crystal  symmetry  system  theory  remark  result  measured
cubic Pd  Fm-3m  at 20 GPa  DFT-PBEsol  -  D(E) averaged from about 0.2 eV below to about 0.2 eV above E_F 1.944 states/eV per atom; mean Fermi speed 3.281 10⁵ m/s; intraband plasma frequency ω_p (isotropic average) 8.130 eV; (ρλ)_avg over directions 3.771 10⁻¹⁶ Ω m²  Pd (Fm-3m) at ambient pressure: plasma energy = 6.5 eV (crystalline, Drude range up to 0.16 eV, damping 0.16 eV, optical)
tetragonal AgLaSb2  P4/nmm  -  LAK  doubtful: it includes the strain energy of another functional's geometry  formation enthalpy -0.70 eV/atom  -
cubic Sr4Te3O  Pm-3m  -  DFT-PBEsol  doubtful: the cell and its end members may not have kept one structure  formation energy referenced to the Fm-3m phases of SrO and SrTe 357.7 meV atom⁻¹  -
zincite (ZnO)  -  -1% biaxial strain in the (0001) plane  PET-MAD-S 1.6 (machine-learned potential)  -  average volume per atom 11.7 A^3/atom  unstrained ZnO (P63mc): volume = 11.90 Å³/atom (293 K, diffraction)
fcc Ir  -  +1.5% biaxial strain in the (001) plane  GFN1-xTB (tight binding)  -  strain energy 7.736 meV atom⁻¹; mean in-plane stress (negative in compression) 5.147 GPa  -
nickeline (NiAs)  -  -  PET-OMAD-S (machine-learned potential)  -  C44 53.21 GPa; Poisson's ratio (Voigt–Reuss–Hill average) 0.364; v_L (polycrystal) 5.019 km s⁻¹; polycrystalline shear wave velocity 2.320 km s⁻¹; θ_D from the mean sound velocity 323.1 K  -
A15 CoV3  -  -  LAK  -  calculated energy band gap 0.00 eV  -
rhombohedral GeTe  -  +2.4% biaxial strain in the (0001) plane  DFT-PBEsol  -  C11 94.61 GPa; C12 13.95 GPa; C13 23.47 GPa; C33 54.27 GPa; C44 -9.96 GPa  -
B2 LiMg  Pm-3m  -  DFT (LDA)  -  formation enthalpy -0.07 eV/atom  -
tetragonal SnMg2SSe2  I4mm  -  DFT-PBEsol  -  formation enthalpy -0.95 eV/atom  -
trigonal VNbCN  P3m1  -  DFT-PBEsol  -  lowest q = 0 optical phonon frequency ν_opt (minus sign if imaginary) 214.7 1/cm; phonon-limited in-plane resistivity ρ_ab at 300 K 18.91 μΩ·cm; ρ_ph(300 K) along c 62.80 μΩ·cm; λ_e-ph 0.425; electronic mean free path at T = 300 K 4.141 nm  -
GaBPSb  P3m1  +1% biaxial strain in the (0001) plane  DFT-PBEsol  -  lowest q = 0 optical phonon frequency ν_opt (minus sign if imaginary) 72.86 1/cm; mean κ_lat (T = 300 K) 63.99 W m-1 K-1; κ_L perpendicular to c at 300 K 69.99 W m-1 K-1; c-axis lattice thermal conductivity at 300 K 51.99 W m-1 K-1; isotropic average of the lattice thermal conductivity tensor at 300 K in the absence of isotopic disorder 67.35 W m-1 K-1  -
B2 MoW  -  -  revPBE  doubtful  mean Fermi speed 5.648 10⁵ m/s  -
cubic Bi4Ni4ScY3  P-43m  -  PET-OMAD-S (machine-learned potential)  -  modulus of rigidity (Hill average) 52.93 GPa; isotropic Young's modulus in the Voigt–Reuss–Hill (VRH) scheme 131.8 GPa; maximum phonon frequency at Γ (simulation cell) 203.0 1/cm; formation energy referenced to the F-43m phases of YNiBi and ScNiBi 9.082 meV atom⁻¹; Poisson's ratio (Voigt–Reuss–Hill average) 0.244; v_L (polycrystal) 4.170 km s⁻¹  -
TiNbCN  P4/mmm  -  DFT-PBEsol  -  D(E) averaged from about 0.2 eV below to about 0.2 eV above E_F 0.378 states/eV per atom; mean Fermi speed 7.229 10⁵ m/s; modulus of rigidity (Hill average) 210.3 GPa; isotropic Young's modulus in the Voigt–Reuss–Hill (VRH) scheme 513.9 GPa; C11 566.1 GPa; C12 211.6 GPa  TiNbCN (alloy, Fm-3m): Young's modulus = 460 GPa (sound velocity)
β-Mg3As2  P-3m1  -  DFT-PBEsol  -  modulus of rigidity (Hill average) 25.91 GPa; isotropic Young's modulus in the Voigt–Reuss–Hill (VRH) scheme 67.46 GPa; C11 101.8 GPa; C12 48.56 GPa; C13 29.88 GPa  -
rhombohedral Al2CuNi  R3m  -  EAM (force field)  doubtful: it relaxed to a cell whose proportions differ from the given one's by over 8%; without LO-TO splitting  maximum zone-center phonon frequency (no LO-TO splitting) 299 1/cm  -
tetragonal AlNaSi  P4/nmm  -  PET-OMAD-S (machine-learned potential)  -  average volume per atom 20.5 A^3/atom  volume = 21.03 Å³/atom (diffraction)
antiperovskite Ca3NTl  -  -  DFT-PBEsol  -  formation enthalpy -0.72 eV/atom  -
NiAl  P-6m2  -  DFT-PBEsol  -  ρ(300 K) 4.8 μΩ·cm  NiAl (cubic, Pm-3m): resistivity = 22 μΩ cm
InAl2N3  P3m1  +3% biaxial strain in the (0001) plane  DFT-PBEsol  -  bulk elastic modulus 144 GPa  -
B2AlN3  I-4m2  -  DFT-PBEsol  -  θ_D from the mean sound velocity 1362 K  -
zinc-blende AlAs  -  -  DFT-PBEsol  -  reciprocal of the direction-averaged inverse hole effective mass 0.228 m₀; modulus of rigidity (Hill average) 39.58 GPa; isotropic Young's modulus in the Voigt–Reuss–Hill (VRH) scheme 100.4 GPa; C11 108.1 GPa; C12 54.40 GPa  shear modulus = 42.4 GPa, Young's modulus = 116 GPa, C11 = 120.5 GPa (cubic, 298 K), C12 = 57.2 GPa (zinc blende, 300 K)
rhombohedral GaScN2  R-3m  -0.5% biaxial strain in the (0001) plane  DFT-PBE  -  strain energy 0.823 meV atom⁻¹; mean in-plane stress (negative in compression) -2.482 GPa  -